DFT results

We ran DFT (r2SCAN) on zinc blende boron phosphide and found that its volume is 11.7 Å³ per atom. In the lab, it shows a volume of 11.68 Å³/atom (diffraction).

We ran rev-vdW-DF2 on SSeTi [P-6m2, No. 187] (P-6m2 order with 50% unlike pairs) and found that its volume is 20.5 Å³ per atom.